Computed values

tetragonal Ir3ZnGa2 (P4/mmm); r2SCAN; N(E) within ~0.4 eV of EF: 0.186 states/eV per atom
monoclinic CoAu2CuSn4 (P2/m), Cd on the Cu site (CdCu), substitution level 1/4; r²SCAN+rVV10; N(E) within ~0.4 eV of EF: 0.459 states/eV per atom
hexagonal Ti2InN (P63/mmc), Ru on the Ti site (RuTi), substitution level 1/16; PBEsol; N(E) within ~0.4 eV of EF: 0.546 states/eV per atom
orthorhombic Rh5In6 (Immm), Pb on the In site (PbIn) (12-fold site), x_Pb = 16.7%; SCAN; N(E) within ~0.4 eV of EF: 0.446 states/eV per atom
hexagonal LaCo2 (P6/mmm); r²SCAN+SOC; N(E) within ~0.4 eV of EF: 0.741 states/eV per atom; largest single-site spin moment (m_max): 1.404 μ_B; maximum absolute site-resolved orbital moment m_orb: 0.052 μ_B
tetragonal La2Cu2O5 (P42/m), Zr on the La site (ZrLa), substitution level 1/8; r²SCAN+SOC; N(E) within ~0.4 eV of EF: 0.356 states/eV per atom
monoclinic TiSi2 (P21/m); r2SCAN; N(E) within ~0.4 eV of EF: 0.264 states/eV per atom; VRH shear modulus G: 114.9 GPa; polycrystalline Young's modulus (Hill): 268.2 GPa; VRH Poisson's ratio: 0.168; polycrystalline longitudinal elastic wave velocity vl: 8.412 km/s; isotropic aggregate VS: 5.315 km/s [observed: TiSi2 (Fddd): shear modulus = 115 GPa, Young's modulus = 258.9 GPa (293 K), Poisson's ratio = 0.24, longitudinal speed of sound = 8.63 km/s (at room temperature, from the elastic constants, on a single crystal), transverse speed of sound = 5.345 km/s (single crystal, Hill average of Nakamura's measured single-crystal elastic constants)]
trigonal Pd3Au4AgSn8 (P-3m1), Sb on the Sn site (SbSn) (site 4 of 4), substitution level 1/24; BEEF-vdW; N(E) within ~0.4 eV of EF: 0.363 states/eV per atom